Computed values

| Crystal | Space group | Case | experimental value | Functional | Mean atomic volume [Å³/atom] |
|---|---|---|---|---|---|
| CsSbO2 | C2/c | - | - | DFT-PBEsol | 23 |
| Sr2Sb2O5 | C2/m | - | - | AM05 | 18 |
| trigonal Cd₂HgSSe₂ | P3m1, trigonal | - | - | MACE-MPA-0 (machine-learned potential) | 23 |
| tetragonal AlZn₂AgSe₄ | I4̄2m, tetragonal | - | - | vdW-DF3-opt2 | 23 |
| D022 Al₃Hf | I4/mmm, tetragonal | - | - | DFT-PBEsol | 17 |
| cubic MoLaRa₂O₆ | Fm3̄m, cubic | - | - | DFT-PBEsol | 16 |
| rhombohedral Cu₃La | R3̄m, rhombohedral | - | - | DFT-r2SCAN | 19 |
| monoclinic YLaCa₄Se₆ | C2/m, monoclinic | - | - | N12 | 25 |
| monoclinic ordered Ba₀.₂Sr₀.₄Ca₀.₄O | C2/m, monoclinic | - | - | vdW-DF-cx | 17 |
| tetragonal ordered Zn₀.₂Hg₀.₈Se₀.₄Te₀.₆ | I4̄m2, tetragonal | - | - | Stillinger-Weber (force field) | 30 |
| LiAlS2 | P-3m1 | - | - | SCAN+rVV10 | 16 |
| K3F2Br | Immm | +1.5% uniaxial strain along [100] | - | SG4 | 26 |
| Al3PBi2 | P3m1 | - | - | DFT-r2SCAN | 28 |
| monoclinic Sn₂Au₂Ba | P2₁/m, monoclinic | - | Sn2Au2Ba (P4/nmm): volume = 25.76 Å³/atom (273 K, diffraction) | TM | 26 |
| cubic AlAu₂Mg | Fm3̄m, cubic | - | - | PET-OMAD-S (machine-learned potential) | 16 |
| zincblende GaP | - | - | volume = 20.24 Å³/atom (diffraction) | AFQMC | 20 |